Calculated properties

| formula | case | method | theoretical band gap [eV] | experimental value |
|---|---|---|---|---|
| (110)-oriented B3 aluminum monophosphide surface | d_slab = 11.6 Å | r2SCAN meta-GGA | 1.56 | bulk AlP (F-43m): band gap = 2.5 eV |
| SbVTe2Se2 | ultrathin sheet | HSE06 hybrid DFT | 0.00 | - |